Simulation summary

| crystal | symmetry | case | functional | remark | result | measured |
|---|---|---|---|---|---|---|
| ZrHf2S2Se4 | C2 | - | DFT (LDA) | doubtful: it includes the strain energy of another functional's geometry | formation enthalpy -1.44 eV/atom | - |
| Mg₂CdIr₉ | Imm2 | - | DFT-PBEsol | - | electronic density of states near the Fermi level (within about 0.4 eV) 0.600 states/eV per atom; VRH shear modulus G 132.7 GPa; Young's modulus (Voigt–Reuss–Hill average) 343.4 GPa; max. Γ phonon freq. (computed cell) 361.7 cm-1; energy relative to the composition-weighted average of MgIr₃ and CdIr₃ in their Imm2 forms -6.019 meV/atom; Poisson's ratio (Voigt–Reuss–Hill average) 0.293 | - |
| LaIrCo₂ | C2/m | - | SevenNet-0 (machine-learned potential) | - | c44 14.02 GPa; Poisson's ratio (Voigt–Reuss–Hill average) 0.392 | - |
| Ba₂SnOS₃ | Immm | - | MACE-MPA-0 (machine-learned potential) | - | formation enthalpy -1.59 eV/atom | - |
| KMg₄Sb₃ | P4/mmm | - | DFT-r2SCAN | - | calculated E_gap 1.07 eV | - |
| La₂NiO₂ | I4/mmm | - | DFT-HSE06 | - | V/N 20.5 Å³/atom | - |
| LaCo₂Ag | P4/mmm | - | r2SCAN+SOC | - | calculated E_gap 0.00 eV | - |
| TaWIr₁₀ | C2/m | - | DFT-r2SCAN | - | minimum optical phonon frequency ω_min at the Γ point (imaginary modes negative) 91.58 cm-1 | - |
| Nb₂W₃ | R3̄m | - | DFT-r2SCAN | - | electronic density of states near the Fermi level (within about 0.2 eV) 0.486 states/eV per atom | - |
| Tl₂HgTe₂ | P2₁/m | - | DFT-HSE06 | doubtful: it includes the strain energy of another functional's geometry | formation enthalpy -0.13 eV/atom | - |
| Pb4MgTeSe4 | I4/m | - | TM | - | electron band mass 0.19 m0 | - |
| CsK3Te2 | P-4m2 | - | DFT-PBEsol | - | static dielectric constant κ 6.5 | - |
| Li₂SnGeSe₃S | Cm | +1.6% biaxial strain in the (100) plane | PBE0 | - | calculated min. direct gap 2.979 eV | - |
| Mo2CrMn3 | R-3m | +1% biaxial strain in the (0001) plane | DFT-HSE06 | without LO-TO splitting | highest-frequency Γ mode without LO–TO splitting 329 cm-1 | - |
| Hg3ZnTe4 | Pm | -1.2% uniaxial strain along [100] | Stillinger-Weber (force field) | - | V/N 32.1 Å³/atom | - |
| YZn₂Ge | Amm2 | - | DFT-r2SCAN | - | calculated E_gap 0.00 eV | - |
| BaSrLa₄Mg₂O₁₀ | I422 | - | DFT-PBEsol | doubtful | harmonic mean of the directional hole effective masses 1.013 m0 | - |
| LaAlWO₆ | P312 | - | AM05 | - | average electronic part of the relative permittivity 4.490; static refractive index n(0) averaged over directions 2.119; refractive index difference ne − no -0.044 | - |
| altaite (PbTe) | - | +1.2% uniaxial strain along [111] | SG4 | - | V/N 33.2 Å³/atom | unstrained PbTe (Fm-3m): volume = 33.61 Å³/atom (298 K, diffraction) |
| TaMo2WN4 | Amm2 | - | DFT-PBEsol | - | formation enthalpy -0.67 eV/atom | - |
| Fe₂Pt | Cmmm | on the lattice of Fe2Co | DFT-PBEsol | - | electronic density of states near the Fermi level (within about 0.2 eV) 1.186 states/eV per atom; spin polarization ratio near the Fermi energy -21.68 %; max. atomic spin moment ms 2.412 μ_B | - |
| Al6P5As | P3m1 | at 1.5 GPa | DFT-PBEsol | - | minimum optical phonon frequency ω_min at the Γ point (imaginary modes negative) 54.12 cm-1; average lattice thermal conductivity at 300 K 43.47 W/mK; 300 K lattice thermal conductivity (LTC) transverse to the c axis 52.10 W/mK; orientation-averaged phonon thermal conductivity at 300 K for isotopically pure material 43.47 W/mK | - |
| HfZr₂Al | P4/mmm | - | DFT-r2SCAN | - | D_calc 7.778 g/cm³; mean nearest-neighbour (NN) spacing 3.082 Å; cell parameter a 4.359 Å; cell length c 4.359 Å; average distance from the Hf site to its 12 nearest neighbors 3.082 Å | - |
| Ta5Nb | P4/mmm | - | MS-PBEl | - | electronic density of states near the Fermi level (within about 0.2 eV) 1.371 states/eV per atom | - |
| Mg₃Zn₄S₅Se₂ | R3m | - | DFT-r2SCAN | - | electron band mass 0.21 m0 | - |
| ScRuNiAl | F4̄3m | - | DFT-HSE06 | - | minimum optical phonon frequency ω_min at the Γ point (imaginary modes negative) 205.4 cm-1 | - |
| defect chalcopyrite CdIn₂Te₄ | - | at 4 GPa | DFT-r2SCAN | - | cell parameter a 6.103 Å; cell length c 12.17 Å; D_calc 6.243 g/cm³; mean nearest-neighbour (NN) spacing 2.765 Å; shortest In–neighbor distance in the first coordination shell 2.760 Å; maximum first-shell bond length around indium 2.779 Å | CdIn2Te4 (I-4) at ambient pressure: a = 6.19 Å; CdIn2Te4 (defect chalcopyrite, I-4) at ambient pressure: density = 5.9 g/cm³ |
| L12 Pt₃Ni | Pm3̄m | +4.5% shear strain between [110] and [001] | DFT-HSE06 | without LO-TO splitting | highest-frequency Γ mode without LO–TO splitting 220 cm-1 | - |
| CoNiCuSn₂ | P3m1 | -2% biaxial strain in the (11-20) plane | DFT-PBEsol | - | V/N 15.0 Å³/atom | - |
| Co3In2B2 | Cmmm | - | OFR2 | - | calculated E_gap 0.00 eV | - |
| Na₂MnSnS₄ | I4̄ | - | DFT-PBEsol | - | magnetic moment 0.00 Bohr magnetons per atom | - |
| SrSiO₃ | P2₁2₁2₁ | - | SevenNet-0+D3(BJ) (machine-learned potential) | - | VRH shear modulus G 32.64 GPa; Young's modulus (Voigt–Reuss–Hill average) 82.22 GPa; Poisson's ratio (Voigt–Reuss–Hill average) 0.259; isotropic aggregate VP 5.143 km/s; transverse acoustic velocity vT in polycrystalline form 2.931 km/s; Debye temperature from elastic constants 399.5 K | - |